Simulation summary

Cu3AgNb4O12 (P1)
functional: DFT-r2SCAN
average volume per atom: 11.3 Å^3/atom

ordered Si0.5Sn0.5 (P-3m1), under uniaxial strain of +1% in the [11-20] direction
functional: DFT-HSE06
average volume per atom: 27.2 Å^3/atom

Cd6TiO8 (Fm-3m), under an applied pressure of 4 GPa
functional: PET-MAD-S 1.6 (machine-learned potential)
average volume per atom: 13.0 Å^3/atom

C6H6O7 (P212121), at 1 GPa
functional: PET-MAD-S 1.6+D3(BJ) (machine-learned potential)
average volume per atom: 8.8 Å^3/atom
experimental value: C6H6O7 (P212121) at ambient pressure: volume 9.64 Å³/atom (292 K, diffraction)

C13H16Ru (P-1), at 4 GPa
functional: SCAN+rVV10
average volume per atom: 7.0 Å^3/atom
experimental value: C13H16Ru (P-1) at ambient pressure: volume 8.54 Å³/atom (100 K, diffraction)

S (P42/mnm), at 4 GPa
functional: rev-vdW-DF2
average volume per atom: 19.5 Å^3/atom
experimental value: S (Fddd) at ambient pressure: volume 25.32 Å³/atom (diffraction)

InGaSbAs (Cm)
functional: DFT-PBEsol
average volume per atom: 28.4 Å^3/atom

Ta8Hg (I4/mmm)
functional: PET-MAD-S 1.6 (machine-learned potential)
average volume per atom: 18.2 Å^3/atom

ordered Sn1.5Si1.5Pb (P3m1), under an applied pressure of 1 GPa
functional: PBEsol+D3
average volume per atom: 29.7 Å^3/atom

Ge2SeTe (Cm), +1.5% biaxial strain in the (001) plane
functional: DFT-HSE06
average volume per atom: 25.9 Å^3/atom

Au2CdGeS4 (Pmn21)
functional: DFT-r2SCAN
average volume per atom: 23.4 Å^3/atom

chromium diboride (R-3m), biaxially strained by +2.4% in the (10-10) plane
functional: SevenNet-0 (machine-learned potential)
average volume per atom: 8.2 Å^3/atom
experimental value: unstrained CrB2 (P6/mmm): volume 7.82 Å³/atom (diffraction)